First-principles data

monoclinic Tl₂Li₂SSe₃ in C2 by DFT (PBEsol) => formation enthalpy -0.60 eV per atom
tetragonal PbCaCl₄ in P4/mmm by DFT (r2SCAN) => theoretical density 4.009 g/cc, mean nearest-neighbour (NN) spacing 2.944 Å, unit cell dimension a 4.838 Å, lattice parameter c 6.885 Å, average Ca-site bond length (8 nearest neighbors) 2.931 Å
tetragonal AuKC₂ in P4₂/mmc, +2.4% biaxial strain in the (001) plane by r2SCAN+rVV10 => cell volume per atom 24.3 Å3/atom
hexagonal AlInPd₂ in P6₃/mmc by hybrid DFT (HSE06) (remark: doubtful: it includes the strain energy of another functional's geometry) => energy difference ΔE with respect to the P4/mmm phase 58.98 meV/atom
orthorhombic Li₂SiSSe₂ in Cmc2₁ by DFT (PBEsol) => directionally averaged hole effective mass (harmonic mean) 0.798 m_e, G_Hill 12.32 GPa, Hill Young's modulus EH 32.98 GPa, Hill-averaged Poisson ratio 0.338, polycrystalline longitudinal sound velocity 4.093 km s⁻¹
rhombohedral BaSrNBr in R-3m by DFT (r2SCAN) => theoretical density 4.936 g/cc, mean nearest-neighbour (NN) spacing 2.863 Å, unit cell dimension a 4.027 Å, lattice parameter c 45.84 Å, average Ba-site bond length (3 nearest neighbors) 2.763 Å
monoclinic Y₆Ge₃SeS₂ in C2/m by PET-OMAD-S (machine-learned potential) => K0 75 GPa
KNaTe in P-62m by DFT (PBEsol) => directionally averaged hole effective mass (harmonic mean) 0.629 m_e
orthorhombic Ti₂Hf₂CN₂ in Imm2 by MACE-MPA-0 (machine-learned potential) => K0 234 GPa
orthorhombic PbAu₂BaTe₄ in I222 by hybrid DFT (HSE06) => K0 20 GPa
rhombohedral RbScO₂ in R-3m by DFT (PBEsol) => cell volume per atom 16.3 Å3/atom [experiment: RbScO2 (P63/mmc): volume 14.63 Å³/atom (diffraction)]
monoclinic Sn₂SrBa₃S₈ in C2 by DFT (r2SCAN) => directionally averaged hole effective mass (harmonic mean) 0.788 m_e, frequency of the highest optical mode at Γ in the computed cell 354.7 cm^-1, formation energy referenced to the Ama2 phases of Sr₂SnS₄ and Ba₂SnS₄ -1.281 meV/atom